DFT results

Ag2Al2SSe3 in C2, No. 5, +3.6% uniaxial strain along [100], other dimensions held
functional: HSE12
calculated smallest direct gap: 2.679 eV

AgAuCs6O2 in P-6m2, No. 187
functional: mTASK
calculated smallest direct gap: 3.298 eV

Ga2AlIn2N5 in R3m
functional: HSE06
calculated smallest direct gap: 1.503 eV
harmonic mean of the directional hole effective masses: 0.506 m_0

Ba2KO5Sb in Immm, No. 71, on the lattice of KBa2BiO5
functional: evGW@r²SCAN
calculated smallest direct gap: 4.459 eV

B2CdO6Pb in R-3, No. 148, -1.2% biaxial strain in the (10-10) plane
functional: PBEsol
calculated smallest direct gap: 1.844 eV

AgBaNaSe4Sn in I-4, No. 82
functional: r2SCAN
calculated smallest direct gap: 1.599 eV

stannite BeCu2SnSe4 in I-42m
functional: PBE0-1/3
remark: doubtful: the cell isn't fully relaxed
calculated smallest direct gap: 2.052 eV

Al6As5Sb in Pmm2, No. 25, on the lattice of Ga6As5Sb
functional: B3PW91
calculated smallest direct gap: 2.005 eV

S6Sn2Zr in C2/m, No. 12
functional: LDA
remark: doubtful: the gap is so narrow that the bands may be crossed or inverted
calculated smallest direct gap: 0.506 eV

Rb3AgO2 in Ibam
functional: HISS+SOC
calculated smallest direct gap: 3.483 eV

2H-tungsten disulphide, -4.5% uniaxial strain along [1-100], other dimensions held
functional: rev-vdW-DF2
calculated smallest direct gap: 2.102 eV
lab value: WS2 (P63/mmc): smallest direct gap = 1.97 eV (roughly, as the A exciton's energy, at an unstated temperature, by spectroscopic ellipsometry, on exfoliated multilayer flakes)

Cd2S4Si in I-42m, No. 121, on the lattice of Hg2SiS4
functional: PBEsol
calculated smallest direct gap: 2.469 eV

barium cyanamide (BaCN2) in R-3m, No. 166, -0.5% biaxial strain in the (0001) plane
functional: SCAN+rVV10
calculated smallest direct gap: 4.097 eV

BaLa2O6Zr in R3, No. 146
functional: PBEsol
calculated smallest direct gap: 4.213 eV

CuI5Na4 in Immm, No. 71
functional: GW (G0W0 from r²SCAN)
calculated smallest direct gap: 3.241 eV

In2La2O2SSe3 in Pmc21, No. 26
functional: HSE06
calculated smallest direct gap: 2.006 eV

m-hafnia, +3% uniaxial strain along [001], other dimensions held
functional: GW (G0W0 from HSE06)
calculated smallest direct gap: 6.308 eV
lab value: unstrained HfO2 (monoclinic, P21/c): smallest direct gap = 5.61 eV (powder, 300 K, diffuse reflectance)

HfSSe3Sn in P3m1, No. 156, at 1.5 GPa
functional: HSE06
calculated smallest direct gap: 1.693 eV

cadmium indium selenide (CdIn2Se4) in I4/m, No. 87
functional: HSE06
calculated smallest direct gap: 1.946 eV
lab value: CdIn2Se4 (β): smallest direct gap = 1.49 eV (300 K, unpolarized, absorption)

As5Ga4In2P in Pmm2, No. 25, -3.6% uniaxial strain along [001]
functional: GW (G0W0 from r²SCAN)
calculated smallest direct gap: 1.089 eV

InAlN2 in P3m1, -1% biaxial strain in the (11-20) plane
functional: DD-PBE0
calculated smallest direct gap: 2.151 eV
lab value: Al0.5In0.5N (alloy, wurtzite, P63mc): optical gap = 2.56 eV (film, sputtered on sapphire, degenerate n-type 10^20-10^21 cm-3, Burstein-Moss shifted)

Mg3NSb in Pm-3m, No. 221, on the lattice of Mg3NBi
functional: LDA
calculated smallest direct gap: 0.982 eV
lab value: Mg3NSb (Pm-3m): smallest direct gap = 1.3 eV (film, 295 K, optical absorption onset)

aluminium sulfide (Al2S3) in C2/m, No. 12, -3% biaxial strain in the (001) plane
functional: HSE06+D3(BJ)
calculated smallest direct gap: 3.317 eV
E(ε) − E(0): 17.00 meV atom⁻¹
mean biaxial stress (tension positive): -4.409 GPa
lab value: unstrained Al2S3 (α, P61): band gap = 4.1 eV (300 K)

AuBrO2Sr2 in R-3m, No. 166
functional: PBEsol
calculated smallest direct gap: 2.492 eV

Al2As2BP in P3m1, No. 156, at 9 GPa
functional: revM11
calculated smallest direct gap: 5.858 eV

Ag2HgSiTe4 in I-42m, No. 121
functional: PBE0
calculated smallest direct gap: 1.218 eV

Pb2SSe in C2/m
functional: LDA
remark: doubtful: the result may owe much to the strain of another method's geometry
calculated smallest direct gap: 0.253 eV
lab value: PbS0.5Se0.5 (alloy, Fm-3m): band gap = 0.33 eV (300 K)

Ge2HfO8Si in I-4m2, No. 119
functional: HSE06
calculated smallest direct gap: 3.582 eV

copper aluminum telluride (CuAlTe2) in Pm, No. 6, at 1 GPa
functional: DD-PBE0
calculated smallest direct gap: 1.432 eV
lab value: CuAlTe2 (chalcopyrite, I-42d) at ambient pressure: band gap = 2.06 eV (300 K)

AsBa2Cs2Sb in P4mm, No. 99, at 2 GPa
functional: r²SCAN+D4
calculated smallest direct gap: 1.298 eV

PbSeSn4Te4 in I4mm, No. 107, +2% biaxial strain in the (100) plane
functional: HSE06
calculated smallest direct gap: 0.557 eV

GaN6Sc5 in Pmmm, No. 47, on the lattice of Sc5InN6
functional: WC
calculated smallest direct gap: 0.299 eV